Computed values

crystal, symmetry, case, theory, remark, result, experiment
Rb2HgTe, Fm-3m, -, DD-PBE0, -, calculated lowest direct bandgap 2.730 eV, -
ZrTiGe, P-62m, -, optB88-vdW, -, cell volume per atom 18.3 Å3/atom, -
α-tin, Fd-3m, "biaxial ε_∥ = +0.5%, (110) plane", r²SCAN, without LO-TO splitting, highest Γ-point phonon frequency 187 cm-1, "Sn (diamond cubic (alpha-Sn), Fd-3m): highest zone-centre phonon = 198 cm⁻¹ (film, 300 K, Raman spectroscopy)"
TiPd2Sb, P4/mmm, -, r²SCAN, -, "electronic DOS in a window of about ±0.2 eV centered on the Fermi energy 0.546 states/eV per atom; average Fermi velocity 3.411 10⁵ m/s; orientationally averaged unscreened plasma frequency 3.471 eV; basal-plane Drude plasma energy ħω_p 3.089 eV; c-axis Drude plasma frequency 4.130 eV; product of resistivity and electron mean free path, averaged over directions 17.30 10⁻¹⁶ Ω m²", -
α-lithium oxide, -, +0.5% axial strain in the [001] direction, WC, -, cell volume per atom 8.4 Å3/atom, unstrained Li2O (Fm-3m): volume = 8.18 Å³/atom (diffraction)
LaPdZn2Al, Imm2, -, HSE12s, -, calculated electronic band gap 0.00 eV, -
BaScGeF, P4/nmm, +1% biaxial strain in the (110) plane, HSE06, -, calculated electronic band gap 1.31 eV, -
Co2FeSn, P4/mmm, -, PET-OMat-S (machine-learned potential), -, cell volume per atom 13.5 Å3/atom, -